Computed values

Zn₃P₂S₈ [P-4n2] by DFT-HSE06 → calculated Eg 3.59 eV [measured: band gap 3.12 eV (optical)]
rhombohedral S [R-3] by r2SCANh → calculated minimum vertical gap between the valence and conduction bands 3.15 eV